Within r2SCAN meta-GGA, CuSnO2 (P63/mmc, #194) (remark: doubtful: two programs disagree under PBEsol) is found to have a max. atomic spin moment ms of 0.787 Bohr magnetons.
Pb2MnI6 (P-31m, #162) was studied in r2SCAN+rVV10, where its max. atomic spin moment ms equals 4.652 Bohr magnetons.
Within r2SCAN+rVV10, ZnIrF6 (R-3) is found to have a max. atomic spin moment ms of 0.600 Bohr magnetons.
In2MnZnF6 (Fm-3m, #225) (+1% equibiaxial strain in (110)) was studied in OFR2, where its max. atomic spin moment ms equals 4.567 Bohr magnetons.
Within r2SCAN+rVV10, InMnGaF6 (P312, #149) (under biaxial strain of +3% in the (0001) plane, other dimensions fixed) is found to have a max. atomic spin moment ms of 4.464 Bohr magnetons, a strain-induced change in total energy of 11.62 meV/atom and an average of the two in-plane principal stresses (tension taken as positive) of 3.659 GPa.
Ca5VO6 (C2/m, #12) (+2% [010] uniaxial strain, lateral dimensions fixed) was studied in DFT (PBEsol) (remark: not the ground state), where its max. atomic spin moment ms equals 2.258 Bohr magnetons, its strain-induced change in total energy equals 3.535 meV/atom and its uniaxial stress (tension positive) equals 4.378 GPa.
Li3RhO4 (Cmmm, #65) was studied in PBEsol+SOC, where its max. atomic spin moment ms equals 0.934 Bohr magnetons and its max. abs. orbital moment on a single atom equals 0.022 Bohr magnetons.
Within HSE12s, Cd3FeCu2O6 (C2/m) is found to have a max. atomic spin moment ms of 3.634 Bohr magnetons.
Within B1WC, orthorhombic GdScO3 is found to have a max. atomic spin moment ms of 6.833 Bohr magnetons.
Cs2BaMnBr6 (P-3m1, #164) (keeping the Cs2SrMnBr6 lattice) was studied in r2SCAN+rVV10, where its max. atomic spin moment ms equals 4.600 Bohr magnetons.
Fe3CoMn2 (P4/mmm, #123) was studied in PBEsol+SOC (remark: doubtful), where its max. atomic spin moment ms equals 1.596 Bohr magnetons and its max. abs. orbital moment on a single atom equals 0.041 Bohr magnetons.
Within r2SCAN+rVV10, NaRuF6 (R-3) (+1% biaxial strain in the (0001) plane) is found to have a max. atomic spin moment ms of 2.188 Bohr magnetons.
V2FePd5 (I4/mmm, #139) was studied in HSEsol, where its max. atomic spin moment ms equals 3.824 Bohr magnetons.
Within HSE06 hybrid DFT, Fe2O3 (R-3c) is found to have a max. atomic spin moment ms of 0.954 Bohr magnetons. Experiment gives it an ordered moment of 4.9 μB (hematite, for Fe, bulk).
RuAuF6 (R-3, #148) was studied in SOGGA (remark: not the ground state), where its max. atomic spin moment ms equals 1.849 Bohr magnetons.
Ba2MnTeO6 (Fm-3m, #225) (under biaxial strain of +1.5% in the (001) plane, other dimensions fixed) was studied in r2SCAN+rVV10 (remark: not the ground state), where its max. atomic spin moment ms equals 4.385 Bohr magnetons. In the lab, unstrained Ba2MnTeO6 (Fm-3m) shows an ordered moment of 4.34 μB (for Mn, 2.1 K, neutron powder diffraction).
La2CrMoO8 (C2) (+3% uniaxial strain along [001], other dimensions held) was studied in r2SCAN meta-GGA, where its max. atomic spin moment ms equals 1.624 Bohr magnetons.
Ba2IrZnO6 (Fm-3m, #225) (-1% equibiaxial strain in (001)) was studied in HSE06 hybrid DFT (remark: not the ground state), where its max. atomic spin moment ms equals 1.398 Bohr magnetons, its strain-induced change in total energy equals 1.505 meV/atom and its average of the two in-plane principal stresses (tension taken as positive) equals -1.854 GPa.
CdI2-type VI2 (+1.5% axial strain in the [1-100] direction) was studied in rVV10, where its max. atomic spin moment ms equals 2.779 Bohr magnetons, its strain-induced change in total energy equals 1.137 meV/atom and its uniaxial stress (tension positive) equals 0.757 GPa.
Within r2SCAN meta-GGA, Cu2MnSiSe4 (I-42m, #121) (+1.6% equibiaxial strain in (001)) is found to have a max. atomic spin moment ms of 4.451 Bohr magnetons, a strain-induced change in total energy of 2.728 meV/atom and an average of the two in-plane principal stresses (tension taken as positive) of 1.254 GPa.
MgV2S4 (C2/m, #12) (keeping the MgV2Se4 lattice) was studied in HSE06 hybrid DFT, where its max. atomic spin moment ms equals 1.855 Bohr magnetons.
Within MS1, ZrVSi2O7 (C2, #5) is found to have a max. atomic spin moment ms of 2.634 Bohr magnetons.
MoVS2Se2 (P3m1, #156) (3 GPa) was studied in HSE06+D3(BJ), where its max. atomic spin moment ms equals 1.033 Bohr magnetons.
Sr2RuAlO6 (Fm-3m, #225) (+1.5% equibiaxial strain in (001)) was studied in MS1 (remark: not the ground state), where its max. atomic spin moment ms equals 1.943 Bohr magnetons, its strain-induced change in total energy equals 4.598 meV/atom and its average of the two in-plane principal stresses (tension taken as positive) equals 4.434 GPa.
VS2 (P63mc, #186) was studied in HSE06+D3(BJ), where its max. atomic spin moment ms equals 1.140 Bohr magnetons.
Within r2SCAN+D3(BJ)-ATM, La6IrO12 (R-3, #148) (+1.6% axial strain in the [0001] direction) is found to have a max. atomic spin moment ms of 1.398 Bohr magnetons, a strain-induced change in total energy of 1.946 meV/atom and a uniaxial stress (tension positive) of 2.405 GPa.
MnSe (R-3m, #166) was studied in r2SCAN+SOC, where its max. atomic spin moment ms equals 4.298 Bohr magnetons and its max. abs. orbital moment on a single atom equals 0.009 Bohr magnetons.
MoO2 (Fm-3m, #225) was studied in PBEsol+SOC, where its max. atomic spin moment ms equals 1.786 Bohr magnetons and its max. abs. orbital moment on a single atom equals 0.071 Bohr magnetons.
Sr2CoZnO2Se2 (P3m1, #156) (-1% axial strain in the [11-20] direction) was studied in r2SCAN+rVV10 (remark: not the ground state), where its max. atomic spin moment ms equals 2.329 Bohr magnetons, its strain-induced change in total energy equals 0.538 meV/atom and its uniaxial stress (tension positive) equals -0.858 GPa.
CuAgCoBr4 (I-4, #82) (+3% [110] uniaxial strain, lateral dimensions fixed) was studied in DFT-LDA, where its max. atomic spin moment ms equals 2.386 Bohr magnetons.
Within PBEsol+SOC, Ba2V2Se2OF2 (I4/mmm, #139) (remark: not the ground state) is found to have a max. atomic spin moment ms of 2.111 Bohr magnetons and a max. abs. orbital moment on a single atom of 0.011 Bohr magnetons.
Within DFT-LDA, CaMo2O4 (I41/amd) is found to have a max. atomic spin moment ms of 1.412 Bohr magnetons.